Simulation summary

## AlN (space group F-43m), Ru substituting for Al, 6.25% Ru
GGA-PBEsol results
lattice constant a: 4.396 Å
mean distance from the doped site to its 4 nearest neighbours: 2.007 Å
change in volume per atom: 1.241 %

## Cs$_2$TeI$_4$ (space group I4/mmm), (101) facet, 6.4-Å-thick slab
HSE06 hybrid DFT results
calculated band gap: 2.7 eV

## Ir6Al2B (space group Fm-3m), (111) surface, 18.1 Å film
HSE06 hybrid DFT results
remark: doubtful: it includes the strain energy of another functional's geometry
surface energy: 2.5 J/m2

## Nb2PdSi2 (space group P4/mbm)
r2SCAN meta-GGA results
lattice constant a: 6.415 Å
lattice constant c: 3.679 Å
density: 7.643 g/cm³
mean distance to the nearest neighbour: 2.470 Å
shortest distance between two atoms: 2.340 Å

## Bi$_2$Se$_2$Te (space group Immm), (100) facet, 10.6-Å-thick slab
HSE06 hybrid DFT results
calculated smallest direct gap: 0.818 eV
observed: bulk Bi2Se2Te (alloy, R-3m): band gap 0.25 eV (ARPES at 10-80 K)

## FeCoNi$_3$ (space group Cmcm)
GGA-PBEsol results
magnetic moment: 1.2 μB/atom

## Li$_2$CuSn$_2$ (space group I4$_1$/amd), (101) facet, 8.6-Å-thick slab
SG4 results
remark: doubtful: it includes the strain energy of another functional's geometry
surface energy: 0.8 J/m2

## Ag$_4$CuAl$_3$ (space group P2/m), (110) facet, 7.4-Å-thick slab
HSEsol results
density of states within about 0.2 eV of the Fermi level: 0.285 states/eV per atom

## Nb4O5 (space group P42/nmc), (001) surface, 7.2 Å film
HSE06 hybrid DFT results
remark: doubtful
work function: 4.1 eV

## Sn$_2$GeSi (space group P2$_1$/m), (010) facet, slab thickness 4.3 Å, H-passivated
GGA-PBEsol results
ionization potential: 4.9 eV

## zincblende CdTe (space group F-43m), point defect W$_{\mathrm{Cd}}$, 1 out of 16
GGA-PBEsol results
remark: doubtful
calculated widest gap near the Fermi level: 0.943 eV
observed: undoped CdTe (F-43m): band gap 1.44 eV (298 K)

## LuIr3B2 (space group P6/mmm)
r2SCAN meta-GGA results
density of states within about 0.4 eV of the Fermi level: 0.298 states/eV per atom

## In$_7$GaSe$_8$, two-dimensional (2D) nanosheet
r2SCAN meta-GGA results
remark: doubtful
electron affinity: 4.3 eV

## BaI$_2$O$_6$ (space group C2/c), (010) facet, 7.9-Å-thick slab
GGA-PBEsol results
calculated smallest direct gap: 3.316 eV

## Cs$_7$Fe$_4$F$_{15}$ (space group P2$_1$/c), point defect Ga$_{\mathrm{Fe}}$ (site 1 of 2), 1 out of 8
PBE0 results
calculated gap between filled and empty levels: 1.030 eV
net spin moment of the cell: 27 μB
largest spin moment on one atom: 3.622 μB

## Ba$_2$AgCu$_3$As$_4$ (space group P-4m2), neutral point defect Vac$_{\mathrm{As}}$ (site 1 of 3), 30-atom simulation cell
SOGGA results
density of states within about 0.4 eV of the Fermi level: 0.365 states/eV per atom